Computed values

## wurtzite BN
HSE06@PBE results
calculated smallest direct gap: 9.992 eV
observed: BN (hexagonal (layered), P63/mmc): smallest direct gap = 6.42 eV (film, 300 K, photocurrent excitation spectroscopy)